compound  symmetry  case  method  remark  calculated electronic band gap [eV]  experimental value
zinc blende tin carbide (110) surface  -  5.3 Å film, hydrogen-capped  HSE06@PBE  -  3.06  -
MgO  F-43m  -  HSE06@PBE  -  5.07  MgO (magnesia, Fm-3m): band gap = 7.8 eV
wurtzite zinc telluride (112̄0) surface  -  8.7 Å film  HSE06@PBE  -  2.76  ZnTe (P63mc): optical gap = 3.13 eV (nanostructure, 1.5 nm, (11-20) face, UV-Vis absorption)
CaAs2O6  P-31m  -  PBE+D3  -  2.87  -
beta-Ga2O3  C2/m  (100) surface, 17.9 Å film  PBE0@PBE  -  4.73  bulk Ga2O3 (β, C2/m): optical gap = 4.7 eV (single crystal, (100) face, UV transmission)
YAlSc₄In₂N₈  C2/m, No. 12  -  DFT-HSE06  -  2.30  -
hexagonal cadmium telluride  -  -  PW91  -  0.64  CdTe (wurtzite, P63mc): band gap = 1.53 eV (nanostructure, micro-photoluminescence)
orthorhombic magnesium germanium nitride (010) surface  Pna2₁, No. 33  13.3 Å film  DFT (LDA)  -  2.05  MgGeN2 (Pna21): band gap = 4.28 eV (film, optical transmittance)
GeSi₃ (110) surface  Cmcm, No. 63  6.3 Å film, hydrogen-capped  HSE06@PBE  -  2.01  -
tantalum carbide (TaC)  F4̄3m, No. 216  (110) facet, 6.7 Å film  PW91  doubtful: the gap is so narrow that the bands may be crossed or inverted  0.12  -
ZrSi  -  (010) film, about 8 Å thick, with Al for the outermost Si  WC  -  0.00  -
SnSiO₄ (010) surface  Cmmm, No. 65  12.9 Å film  PBE0@PBE  -  4.16  -
InAlO₃  R3m, No. 160  -  HSEsol  -  3.55  -
NiAuSn₂ (101̄0) surface  P3̄m1, No. 164  10.8 Å film  DFT-PBEsol  -  0.00  -
CdFeCoSb₂P₆O₂₄  R3, No. 146  -  PBE+U  -  1.29  -
Al₅P₄As (100) surface  I4̄, No. 82  17.4 Å film  HSE06@PBE  -  1.15  -